First-principles data

Within HSE06, ScPb2TaO6 in P4/mbm is found to have a calculated density of 9.146 g/cc, a mean NN distance of 2.099 Å, a cell parameter a of 5.698 Å and a lattice parameter c of 8.234 Å. Within PBEsol+DMFT, YFeCd5 in No. 123 (+0.8% biaxial strain parallel to (110)) (remark: not the ground state) is found to have a largest paramagnetic-state d-shell local moment at long times of 2.185 μB and a largest instantaneous d-shell magnetic moment of 2.405 μB. C4Cl6 in No. 12 (under 1.5 GPa) was studied in HSE06+D3, where its theoretical direct band gap equals 5.683 eV and its directional harmonic mean hole mass ⟨1/mh*⟩⁻¹ equals 1.863 m0. Sn2MnSe3S3 in No. 8 (+1.5% biaxial strain parallel to (001)) was studied in rVV10, where its mean atomic volume equals 24 Å^3/atom. Within r²SCAN, CuCrO4 in No. 63 (uniaxially strained by +1.6% along [100]) (remark: doubtful: this method may have relaxed the cell to another structure than the given one) is found to have a density of states within about 0.4 eV of the Fermi energy of 0.291 states/eV per atom. Within r2SCAN+rVV10, Sn3ZrO in No. 221 is found to have a heat of formation of -0.4 eV atom⁻¹. Within r²SCAN, PbSO3 in P21/m is found to have a theoretical E_gap of 3.8 eV. Within HSE06+D3(BJ), SO2 in No. 4 is found to have a theoretical E_gap of 4.0 eV. Within rMS-RPBEl, ScPtPdCu in No. 47 is found to have a density of states within about 0.2 eV of the Fermi energy of 0.186 states/eV per atom and a mean Fermi speed of 4.705 10⁵ m/s. Within rMS-RPBEl, V6CuTeSe in No. 174 (remark: doubtful: it includes the strain energy of another functional's geometry) is found to have a heat of formation of 0.0 eV atom⁻¹. Within r²SCAN, Hf4Se3S in No. 5 is found to have a calculated density of 10.85 g/cc, a mean NN distance of 2.664 Å, a cell parameter a of 4.970 Å, a lattice parameter b of 12.18 Å, a lattice parameter c of 4.969 Å and a β angle of the conventional unit cell of 90.18 °. Within r²SCAN, Mo2Si in No. 189 (at the lattice parameters of Fe2Si) is found to have a reflectance at 589 nm of 57.77 %, an index of refraction n for 589 nm light of 5.182, an imaginary part of the refractive index at 589 nm of 3.296, an index of refraction n for 193 nm light of 1.716 and an imaginary part of the refractive index at 193 nm of 2.951. Pd3GeSe5 in No. 146 was studied in HSE06, where its density of states within about 0.2 eV of the Fermi energy equals 0.256 states/eV per atom. Within BEEF-vdW, RbCl2 in No. 139 (+3% biaxial strain in (110), no Poisson relaxation) is found to have an electron effective mass m* of 1.73 m0. Within PET-OMAD-S (machine-learned potential), Ti2SiGe3 in No. 5 is found to have a mean atomic volume of 15 Å^3/atom. Within r²SCAN, Cr3GaC2 in No. 194 (uniaxially strained by +0.5% along [11-20]) is found to have a net magnetization of 0.8 μB per atom. Within SG4, Pb2Cd2SnSe5 in No. 2 (P-1 ordered phase, 60% dissimilar pairs) (remark: doubtful: it includes the strain energy of another functional's geometry) is found to have a relative energy vs. C2/m ordering of 0.171 meV/atom. PtGe6S2Se5 in C2/m (at 0.5 GPa) was studied in PBEsol, where its cell parameter a equals 12.89 Å, its lattice parameter b equals 3.809 Å, its lattice parameter c equals 11.80 Å, its calculated density equals 6.328 g/cc, its mean NN distance equals 2.558 Å and its shortest Ge–neighbor distance in the first coordination shell equals 2.556 Å. Within PBEsol, Mn3Fe3Co2Ni4 in P2/m (on the lattice of Mn3Fe3Pt2Ni4) is found to have a mean NN distance of 2.525 Å and an average of the 12 shortest interatomic distances from the Co site of 2.581 Å. Cu3FeS4 in I-42m was studied in PBEsol, where its mean atomic volume equals 17 Å^3/atom. Ag7Pb in No. 225 was studied in r2SCAN+rVV10, where its mean atomic volume equals 18 Å^3/atom. Experimentally, Ag (Fm-3m) at ambient pressure has a volume of 17.05 Å³/atom (293 K, diffraction). Ag in No. 229 (under 5 GPa) was studied in EAM (force field), where its mean atomic volume equals 16 Å^3/atom. In the lab, GeSe (Pnma) shows a volume of 22.57 Å³/atom (diffraction). Within rev-vdW-DF2, orthorhombic GeSe is found to have a mean atomic volume of 24 Å^3/atom. Within rSCAN, SrPd2GaAl in No. 119 is found to have a mean atomic volume of 20 Å^3/atom. Within BEEF-vdW, MoCo2PtSi5 in No. 8 (remark: doubtful: it includes the strain energy of another functional's geometry) is found to have a heat of formation of -0.3 eV atom⁻¹. La2TaNbO8 in No. 3 was studied in PBEsol, where its directional harmonic mean hole mass ⟨1/mh*⟩⁻¹ equals 1.870 m0. Experimentally, SrO (Fm-3m) at ambient pressure has an electron mass of 0.77 m_e (polaron, Hall mobility). SrO in Pm-3m (at 15 GPa) was studied in PBEsol+D3, where its electron effective mass m* equals 0.42 m0. Within PBEsol, ZrAuSn in No. 62 is found to have a heat of formation of -0.5 eV atom⁻¹. MnFe8Pd2Ni in Pmm2 was studied in HSE06, where its density of states within about 0.4 eV of the Fermi energy equals 0.339 states/eV per atom, its spin polarisation in the vicinity of the Fermi level equals -49.31 % and its largest local magnetic moment (spin contribution) equals 3.655 μB. Ga3Al2P4Sb in Imm2 (+1.5% biaxial strain in the (001) plane) was studied in PBEsol, where its theoretical direct band gap equals 0.670 eV. Within LC-ωPBE, PbCd2ZnSe4 in P1 is found to have a theoretical E_gap of 5.9 eV. Within SevenNet-0 (machine-learned potential), AlNi7 in P2/m (remark: without LO-TO splitting) is found to have a highest phonon wavenumber at q = 0 (without LO–TO splitting) of 373 cm⁻¹.